HSE06 hybrid DFT gives MgPtPd₄ [Cmmm] (remark: doubtful: it includes the strain energy of another functional's geometry) a ΔEf of -0.44 eV/atom. HISS+SOC gives a (010)-oriented Ag₂HgSiSe₃Te surface [Cm] (d_slab = 8.3 Å) a calculated Eg of 2.38 eV. DFT (PBEsol) predicts that Sb₂SeTe₂ [Pnma] has a calculated largest energy gap near the Fermi level of 0.209 eV and a calculated energy gap between occupied and unoccupied states of 0.209 eV. Experimentally, Sb2SeTe2 (alloy, R-3m) has a band gap of 0.42 eV (98 K, FTIR). HSEsol gives SrRu₂SiP [I4mm] an average DOS within approximately ±0.4 eV of the Fermi level of 0.327 states/eV per atom. HISS predicts that Ba₂AuN [R3m] has a calculated direct band gap of 1.502 eV and a directionally averaged hole effective mass (harmonic mean) of 1.012 m0. PET-MAD-S 1.6 (machine-learned potential) predicts that GaAl3BAs5 [Imm2] (remark: without LO-TO splitting) has a top zone-centre optical mode of 573 cm-1. HISS+SOC gives the (100) surface of Sr4BiBr5 [C2/m] (9.2 Å film) an ionisation energy of 3.60 eV. r2SCAN meta-GGA predicts that the (11-20) surface of Ta2AlC MAX phase [P63/mmc] (6.1 Å film) (remark: doubtful) has an average DOS within approximately ±0.2 eV of the Fermi level of 0.461 states/eV per atom. HSE06 hybrid DFT predicts that NbVO₄ [Pmc2₁] (remark: doubtful: it includes the strain energy of another functional's geometry) has a VO₂–NbO₂ mixing energy (Pnma endmembers as reference) of -226.0 meV per atom. r2SCAN meta-GGA gives a (110) film of Ta3Pt4 (about 7 Å thick, with Mo for the outermost Ta) a magnetic moment per atom of 0.17 μ_B/atom. DFT (PBEsol) gives the (001) surface of Ta2PtPd4 [C2/m] (12.6 Å film) an average DOS within approximately ±0.2 eV of the Fermi level of 0.553 states/eV per atom. optB88-vdW gives a Zn atom occupying a Cu lattice site in Y₃Cu₄Si₄ [C2/m] (1-in-12 replacement) an average DOS within approximately ±0.4 eV of the Fermi level of 0.214 states/eV per atom. MACE-MPA-0 (machine-learned potential) gives a neutral Pu vacancy (next to 6 S) in ordered PuSe₀.₂₅S₀.₇₅ [Pm3̄m] (32-atom supercell, referenced to the pure elements) a defect formation energy of 2.25 eV. HSE06 hybrid DFT predicts that a (112̄0)-oriented RbTlS surface [P3m1] (d_slab = 4.3 Å) has an E_vac − E_CBM of 1.50 eV. r2SCAN meta-GGA predicts that Ta₆Nb [R3̄] has an average volume per atom of 18.1 Å^3/atom. r2SCAN meta-GGA predicts that a neutral Ge vacancy (site 2 of 2) in GeSi₅ [R3] (cell size N_atoms = 48) (remark: doubtful) has a total spin magnetic moment of the cell of 0.248 μB and a maximum site-projected spin moment of 0.020 μB. HSE06 hybrid DFT gives a (110)-oriented Mg₂TiAu₃ surface [P4/mmm] (d_slab = 4.5 Å) an average DOS within approximately ±0.2 eV of the Fermi level of 0.351 states/eV per atom, a spin polarisation near the Fermi level of -6.76 % and a maximum site-projected spin moment of 1.522 μB. HSE06+D3(BJ) gives a B atom occupying a N lattice site (site 2 of 2) in AgC₄N₃ [Ima2] (doped with 5.56% boron) a calculated largest energy gap near the Fermi level of 2.464 eV and a calculated energy gap between occupied and unoccupied states of 2.033 eV. DFT (PBEsol) gives a Cr atom occupying an Au lattice site in L10 AuCu [P4/mmm] (1-in-16 replacement) a cell length a of 2.817 angstrom, a c lattice constant of 3.559 angstrom, an average nearest-neighbor distance at the 12-coordinate dopant site of 2.693 angstrom and a change in cell volume per atom of -0.528 %. r2SCAN+D3(BJ) predicts that a neutral Ir antisite on the Zn site in SrIrZnO₅ [C2/c] (32-atom supercell, referenced to the pure elements) (remark: doubtful) has a defect formation energy of 2.76 eV. DFT (PBEsol) predicts that the (110) surface of TaPtAl [F-43m] (6.4 Å film) has a work function φ of 4.45 eV. HSE06+D3(BJ) predicts that Hf₂TaSe₄Te₂ [P3m1] has an average DOS within approximately ±0.4 eV of the Fermi level of 0.262 states/eV per atom. SevenNet-l3i5 (machine-learned potential) predicts that Cu substituting for Zn (site 1 of 4) in Ta3MoZn8 [P3m1] (1 in 24) has a substitutional energy of 0.16 eV. HISS predicts that an Al atom occupying a Ni lattice site in TiRh₂Ni [P4/mmm] (1-in-8 replacement) has an average DOS within approximately ±0.4 eV of the Fermi level of 0.546 states/eV per atom. DFT (PBEsol) gives Li₂CaY₃S₆ [C2/m] a polycrystalline longitudinal sound velocity of 5.732 km s⁻¹, an aggregate shear-wave velocity VS of 3.386 km s⁻¹ and a Debye temperature (elastic) of 409.8 K. PBEsol0 gives Rb₂K₂Mg₄Bi₃Sb [I4mm] (remark: doubtful: it includes the strain energy of another functional's geometry) a RbKMg₂Bi₂–RbKMg₂Sb₂ mixing energy (P4mm endmembers as reference) of 1.141 meV per atom. r2SCAN meta-GGA predicts that Zr substituting for Ca in Ca2Rh4NiB4 [Fmmm] (1 in 8) has an average DOS within approximately ±0.4 eV of the Fermi level of 0.231 states/eV per atom. MGGAC predicts that a (112̄0)-oriented RhPd₂In₆ surface [P3̄m1] (d_slab = 4.5 Å) has a work function φ of 4.38 eV. r2SCAN+D3(BJ) gives a (010)-oriented Ta₃O₇F surface [Cmmm] (d_slab = 5.3 Å) an ionisation energy of 6.15 eV. PBE0 gives a neutral Li vacancy in LiSr₂AgO₄ [P4/mmm] (cell size N_atoms = 32) a calculated largest energy gap near the Fermi level of 2.009 eV, a calculated energy gap between occupied and unoccupied states of 0.761 eV, a total spin magnetic moment of the cell of 1 μB and a maximum site-projected spin moment of 0.170 μB. r2SCAN+D3(BJ)-ATM predicts that ordered Sr₀.₅Ca₁.₅Zn [P4/mmm] (remark: doubtful: it includes the strain energy of another functional's geometry) has a ΔEf of -0.14 eV/atom. DFT (PBEsol) predicts that a (101̄1)-oriented V₆Fe₇ surface [R3̄m] (d_slab = 3.9 Å) (remark: doubtful) has a work function φ of 4.27 eV.